Calculated properties

When Au2CaSi2 (I4/mmm, #139) is calculated with r²SCAN, the resistivity at 300 K is 13.4 μΩ cm.
When SnLi15Sb2 (P-3m1, #164) is calculated with r²SCAN, the net moment is 0.00 μB per atom.
In the lab, CuTe (Pmmn) shows a formation enthalpy of -23.6 kJ/mol (powder, 298 K, emf). When CuTe (P63/mmc) is calculated with r²SCAN, the energy of formation is 0.02 eV per atom.
When Cd5Se4I2 (P-4m2, #115) (start: r²SCAN) is calculated with G0W0 from r2SCAN, the least direct gap by G0W0 from r2SCAN is 2.28 eV and the excess of the least direct gap over the band gap by G0W0 from r2SCAN is 0.00 eV.
We ran r²SCAN on MoPO4N (Cmc21, #36) and found that its net moment is 0.00 μB per atom.
We ran r²SCAN on SnBaF6 (R-3, #148) and found that its static permittivity is 8.6.
We ran r2SCAN+rVV10 on Y3LiSiS7 (P63, #173) (remark: without LO-TO splitting) and found that its top optical phonon is 563 cm⁻¹.
We ran HSE on PdAgCs2I5 (Pmm2, #25) and found that its computed band gap is 1.61 eV.